- rhombohedral Al4C3: DFT-HSE06 calculated band-gap energy 2.2 eV [expt.: band gap = 2.3 eV (single crystal, optical absorption)]
- PbMgSeTe (P3m1), at 3 GPa: DFT-PBEsol cell volume per atom 31 Å³/atom
- HfNb3C2N2 (P-6m2), on the lattice of TiNb3C2N2: MACE-MPA-0 (machine-learned potential) single-crystal elastic constant C44 167.1 GPa
- Cd4SSeTe2 (Pm): DFT-PBE bulk modulus K 41 GPa
- InAu2Sn (F-43m): DFT-PBE mass density 11.70 g cm⁻³, mean NN distance 3.070 angstrom, lattice parameter a 7.089 angstrom, avg. NN distance at the In site (8 neighbors) 3.070 angstrom
- NbW2C2N (P3m1): DFT-PBE calculated band-gap energy 0.0 eV
- KCr3NbO9 (Pmn2_1): PBE+U magnetic moment 0.4 μ_B/atom
- ordered Ta0.875Nb0.125 (Im-3m): PET-MAD-S 1.6 (machine-learned potential) Voigt–Reuss–Hill shear modulus 31.71 GPa, Hill-averaged Young's modulus 88.04 GPa, single-crystal elastic constant C11 157.6 GPa, single-crystal elastic constant C12 118.5 GPa, single-crystal elastic constant C44 43.81 GPa, Hill-averaged Poisson ratio 0.388
- TiSnTaSe6, 2D sheet: DFT (LDA) (remark: doubtful) work function Φ 5.6 eV
- SrSnSi2 (P4/mmm), at 0.5 GPa: DFT-r2SCAN lattice parameter a 4.578 angstrom, c-axis length 4.351 angstrom, mass density 4.780 g cm⁻³, mean NN distance 3.158 angstrom
- PbSe, 2D sheet: DFT-PBEsol EA 3.3 eV
- Cd6Se5Te (R3), +1% uniaxial strain along [0001]: PBE0@PBE calculated minimum direct band gap 2.073 eV
- calcite-type InBO3 (R-3c): DFT-PBEsol cell volume per atom 11 Å³/atom [expt.: volume = 10.36 Å³/atom (296 K, diffraction)]
- Mg3PbO4 (I4mm): DFT (LDA) (remark: doubtful: it includes the strain energy of another functional's geometry) ΔH_f -2.5 eV per atom
- CaMg2Bi2 (P-3m1), +1% uniaxial strain along [1-100], other dimensions held: GW (G0W0 from PBEsol) calculated band-gap energy 1.0 eV
- Co7Cu (C2/m), +1% uniaxial strain along [001], other dimensions held: vdW-DF-C09 magnetic moment 1.4 μ_B/atom
- WRu2 (P-3m1), on the lattice of WMo2: DFT (LDA) (remark: without LO-TO splitting) maximum zone-center phonon frequency (no LO-TO splitting) 202 1/cm
- Pt5NiGe2Si2 (Cm): DFT-PBE calculated band-gap energy 0.0 eV
- ordered RuGe0.25Si0.75 (R3): DFT-PBEsol lowest zone-center optical phonon frequency (negative if imaginary) 149.8 1/cm
- ThLa (Pm-3m): rev-vdW-DF2 cell volume per atom 33 Å³/atom
- ZnTiO3 (Pna2_1), +1.5% biaxial strain in the (001) plane: rigid-ion Morse (force field) (remark: doubtful; without LO-TO splitting) maximum zone-center phonon frequency (no LO-TO splitting) 799 1/cm
- Ag2InGaSe4 (Ama2): PW91 cell volume per atom 28 Å³/atom
- Cu2S (Cmcm): DFT-PBE bulk modulus K 50 GPa
- CrI3, 2D sheet: DFT-PBEsol ionization potential (IP) 5.6 eV